DFT results

With PET-OMat-S (machine-learned potential), we obtain for GaAl5N6 (P3m1) (-2% uniaxial strain along [0001]) a mean atomic volume of 10.7 Å3/atom.
Measurements on CaCO3 (R-3c) at ambient pressure find a volume of 12.23 Å³/atom (298 K, diffraction). Calculations on calcite CaCO3 (R-3c) (at 5 GPa) with r2SCAN yield a mean atomic volume of 11.7 Å3/atom.